With DFT (PBEsol), we obtain for tetragonal TiCoPtAl in P4mm a frequency of the lowest Γ-point optical mode (negative values denote imaginary frequencies) of 131.9 cm-1.

With r2SCAN+D3(BJ)-ATM, we obtain for monoclinic SbTaBr8 in P2/m a computed smallest direct gap of 0.541 eV.

With DFT (r2SCAN), we obtain for Ba2ZrHfO6 in P4/mmm (remark: doubtful: it includes the strain energy of another functional's geometry) a heat of formation of -3.70 eV per atom.

With Stillinger-Weber (force field), we obtain for wurtzite ZnS in P63mc (+3% uniaxial strain along [1-100]) a V/N of 19.9 Å³/atom. Experiment gives unstrained ZnS (P63mc) a volume of 19.81 Å³/atom (diffraction).

With MACE-MPA-0 (machine-learned potential), we obtain for Si3N2O3 in Cmc21 an arithmetic mean of the Voigt and Reuss shear moduli of 101.3 GPa, an E_Hill of 265.7 GPa, a Poisson's ratio (Voigt–Reuss–Hill average) of 0.311, an isotropic aggregate VP of 10.22 km/s, a S-wave velocity of the polycrystalline material of 5.354 km/s and a Debye characteristic temperature from elastic data of 844.5 K.

With DFT (PBE), we obtain for trigonal Ge5Si in P3m1 (+0.75% equibiaxial strain in (11-20)) (remark: without LO-TO splitting) a highest optical phonon frequency at Γ of 375 cm-1.

With MACE-MPA-0 (machine-learned potential), we obtain for cubic BN in Fm-3m (remark: doubtful: it includes the strain energy of another functional's geometry) a heat of formation of 0.49 eV per atom. In experiments on BN (P63/mmc), the formation enthalpy is -250 kJ/mol (298 K, NIST-JANAF thermochemical tables).

Calculations on Sn3SiO8 in R-3 (+1.6% biaxial strain in the (0001) plane) with mBJ (remark: doubtful) yield a directional harmonic mean hole mass ⟨1/mh*⟩⁻¹ of 2.250 m_0.